Simulation summary

rhombohedral NaCrSe2 [R-3m] (ε_[1-100] = +1.5%, uniaxial) was studied in PBEsol+U, where its net moment equals 0.75 μB per atom. In experiments on unstrained NaCrSe2 (R-3m), the saturation moment per atom is 0.75 μB (single crystal, in a saturating field, 2 K, SQUID magnetometry). Ti2CrN3 [P-3m1] was studied in DFT (LDA), where its net moment equals 0.30 μB per atom. cryolite-type Na3GdBr6 [P21/c] was studied in PBE+U, where its net moment equals 0.70 μB per atom. half-Heusler DyPtBi was studied in DFT-PBE, where its net moment equals 1.61 μB per atom. RhCo [R-3m] was studied in DFT-PBE, where its net moment equals 1.04 μB per atom. CrTe2 [Pa-3] was studied in DFT-PBEsol, where its net moment equals 0.82 μB per atom. When CrTe2 (P-3m1) is measured, the saturation moment per atom is 0.7 μB (magnetisation). B1 chromium(III) nitride was studied in r2SCAN+rVV10 (remark: not the ground state), where its net moment equals 1.46 μB per atom. trigonal V3Co2NiSi3 [P3m1] (uniaxial strain ∥ [1-100]: +1.6%, transverse dimensions constant) was studied in DFT-r2SCAN (remark: doubtful: the run may have ended in a false, metastable or unconverged electronic or spin state), where its net moment equals 0.11 μB per atom. tetragonal Pt2Co3Ni3 [P4mm] (lattice fixed to that of Fe2Co3Ni3) was studied in DFT-PBEsol, where its net moment equals 0.90 μB per atom. tetragonal Fe8Co7Ni [P4/mmm] ((001) in-plane biaxial strain of -3%) was studied in r2SCAN+rVV10, where its net moment equals 2.30 μB per atom. monoclinic Tl4MnFe3O8 [C2/m] was studied in PBE+U, where its net moment equals 0.06 μB per atom. hexagonal ZrMn6Al3As3 [P-6m2] was studied in DFT-PBE, where its net moment equals 0.87 μB per atom. orthorhombic Tl2FeO2 [Ibam] was studied in DFT-r2SCAN, where its net moment equals 0.00 μB per atom. Within PBE+U, monoclinic SrCo4O7 [C2/c] is found to have a net moment of 0.00 μB per atom. orthorhombic MnWB2 [Amm2] was studied in revPBE, where its net moment equals 0.50 μB per atom. Within DFT-PBE, hexagonal CrNiAs [P-62m] is found to have a net moment of 0.94 μB per atom. Experiment gives it a saturation moment per atom of 0.3713 μB (powder, 4.2 K, SQUID magnetometry). Within DFT (LDA), hexagonal MnFeGe2 [P6/mmm] ((0001) in-plane biaxial strain of -0.5%) is found to have a net moment of 0.64 μB per atom. cubic Sc2MnFeO6 [Fm-3m] was studied in PBE+U, where its net moment equals 0.74 μB per atom. Within DFT-PBEsol, hexagonal CeYNi6B4 [P6/mmm] is found to have a net moment of 0.06 μB per atom. hexagonal MnHI [P63/mmc] was studied in DFT-PBEsol, where its net moment equals 1.64 μB per atom. monoclinic Cs2NaFe3F12 [C2/m] was studied in DFT-r2SCAN, where its net moment equals 0.28 μB per atom. rhombohedral CrMoC2 [R-3m] was studied in DFT-PBE, where its net moment equals 0.40 μB per atom. tetragonal SrMnSn2 [I4/mmm] was studied in DFT-r2SCAN (remark: not the ground state), where its net moment equals 0.99 μB per atom. Within DFT-r2SCAN, Na3CrB2O6 [P21/c] is found to have a net moment of 0.25 μB per atom. tetragonal EuRu4P2 [P42/mnm] was studied in PBE+U, where its net moment equals 0.96 μB per atom. Within DFT-PBE, rhombohedral GaFeO3 [R32] (biaxially strained by +2.4% in the (11-20) plane, cell otherwise fixed) (remark: not the ground state) is found to have a net moment of 1.00 μB per atom. In experiments on unstrained GaFeO3 (orthorhombic Pc2_1n, Pna21), the saturation moment per atom is 0.09 μB (ceramic, 5 K, vibrating sample magnetometry). rhombohedral lithium iron(II) phosphate (LiFePO4) [R-3] (biaxially strained by +4.5% in the (0001) plane, cell otherwise fixed) was studied in DFT-PBEsol (remark: not the ground state), where its net moment equals 0.00 μB per atom. As measured, unstrained LiFePO4 (orthorhombic olivine, Pnma) has a saturation moment per atom of 0.6286 μB (single crystal, in a saturating field, 5 K, pulsed-field magnetization). Within DFT (LDA), hexagonal Mn3Ni3AsP2 [P-6] (remark: not the ground state) is found to have a net moment of 0.87 μB per atom. rhombohedral RuCo3GeSi3 [R3] (pressurized to 7.5 GPa) was studied in DFT-PBEsol, where its net moment equals 0.10 μB per atom. Within PBE+U, trigonal MgAgNiF6 [P-31c] is found to have a net moment of 0.33 μB per atom. cubic YHfFe4 [F-43m] (spin-polarized, FM) was studied in DFT-r2SCAN, where its net moment equals 1.13 μB per atom. monoclinic Li2GaVO4 [C2/m] (lattice fixed to that of Li2GaAlO4) was studied in DFT-PBEsol, where its net moment equals 0.25 μB per atom.